When Rb2SBr3I3 (R3m) is calculated with PBE0@PBE, the calculated band gap is 2.2 eV. We ran DFT-PBE on Na6CS (R-3m) and found that its calculated band gap is 0.0 eV. When potassium hexachlorotungstate(IV) (K2WCl6) (Fm-3m) (-0.5% (001) biaxial strain) is calculated with rev-vdW-DF2, the calculated band gap is 0.0 eV. When layered LiNiO2 (R-3m) is calculated with HSE03, the calculated band gap is 0.0 eV. In the lab, it shows a band gap of 0.4 eV (powder). We ran PBE+U on silver chromium disulfide (AgCrS2) (R3m) (+2% [0001] uniaxial strain, lateral dimensions fixed) and found that its calculated band gap is 0.8 eV. When Mg2CdZnS4 (C2/m) is calculated with HSE06@PBE, the calculated band gap is 2.3 eV. We ran MS2 on a 2D slab of WMoS4 (uniaxial strain of +2% in the sheet plane, transverse to the shortest primitive vector, no Poisson relaxation) and found that its calculated band gap is 1.4 eV. When a sheet of FeGa2S4 (+0.75% biaxial strain in its plane) is calculated with DFT-PBEsol, the calculated band gap is 0.0 eV. We ran hybrid DFT (HSE06) on a 2D slab of GeSb2STe3 and found that its calculated band gap is 0.5 eV. We ran LDA (VWN) on MgCdZnO3 (P3m1) (-1% (0001) biaxial strain) and found that its calculated band gap is 1.1 eV. We ran HSE06@PBE on β-InSe (P63/mmc) and found that its calculated band gap is 1.0 eV. In experiments on it, the band gap is 1.34 eV (as the energy of the lowest free exciton, at 17 K, by optical absorption, on a single crystal). We ran LDA+U on a sheet of TaMoO4 (+1.5% biaxial strain in its plane) and found that its calculated band gap is 0.0 eV. When MgZnTe2 (R3m) (under uniaxial strain of -1% in the [11-20] direction) is calculated with vdW-DF-cx, the calculated band gap is 1.4 eV. We ran HSE06@PBE on a 2D slab of Ga4N3Cl3 (ε = +2% along the shortest lattice translation, zero transverse strain) and found that its calculated band gap is 3.6 eV. When Cu2O (Pn-3m) is calculated with hybrid DFT (HSE06), the calculated band gap is 2.1 eV. In the lab, it shows a band gap of 2.0 eV (cuprite). We ran DFT (LDA) on W4S5Se3 (Pm) (+1% biaxial strain in the (001) plane) and found that its calculated band gap is 0.7 eV. We ran DFT (LDA) on Ag7Cu5Sn3Sb (Pmm2) and found that its calculated band gap is 0.0 eV. We ran DFT-PBE on wurtzite gallium nitride (+3% (11-20) biaxial strain) and found that its calculated band gap is 1.2 eV. Measurements on unstrained GaN (wurtzite, P63mc) find a band gap of 3.4 eV (at Γ). When HgZn2SeTe2 (P3m1) (-3.6% biaxial strain in the (0001) plane) is calculated with DFT (r2SCAN), the calculated band gap is 0.0 eV. When SrSnO2 (P2_1/m) is calculated with HSE06@PBE, the calculated band gap is 2.6 eV. We ran DFT-PBEsol on AlVRe2 (F-43m) (+3% [001] uniaxial strain, lateral dimensions fixed) and found that its calculated band gap is 0.0 eV. When GeScGaSe4 (I-4m2) is calculated with TPSS, the calculated band gap is 0.0 eV. We ran HSE06@PBE on Li7SbO6 (R3) and found that its calculated band gap is 5.5 eV. When Cd2SSe (P3m1) is calculated with HSE06@PBE, the calculated band gap is 1.5 eV. We ran PBEsol0 on WMoSe2Te2 (P-6m2) (+2.4% (0001) biaxial strain) and found that its calculated band gap is 1.5 eV. We ran HSE06@PBE on GaAlAsSb (P3m1) (-0.8% biaxial strain in the (0001) plane) and found that its calculated band gap is 0.8 eV. When Y2HfGeO7 (Cm) is calculated with GW (G0W0 from PBE), the calculated band gap is 6.1 eV. We ran DFT (LDA) on ZrSn3Se8 (P-3m1) (+1.5% (0001) biaxial strain) (remark: doubtful: the gap is so narrow that the bands may be crossed or inverted) and found that its calculated band gap is 0.1 eV. When W3NbSe5Te3 (P3m1) is calculated with LAK, the calculated band gap is 0.0 eV. When molybdenum trioxide-II (under uniaxial strain of +1% in the [010] direction) is calculated with DFT (LDA), the calculated band gap is 1.2 eV. As measured, unstrained MoO3 (Pnma) has a band gap of 2.9 eV (crystalline). We ran DFT-PBEsol on Ba2LiScO4 (P4/mmm) (+1% (001) biaxial strain) and found that its calculated band gap is 1.8 eV. When eta2-AlCu (C2/m) (-1.2% (001) biaxial strain) is calculated with rev-vdW-DF2, the calculated band gap is 0.0 eV. Experiment gives unstrained AlCu (C2/m) a band gap of 0 eV (metallic, no gap).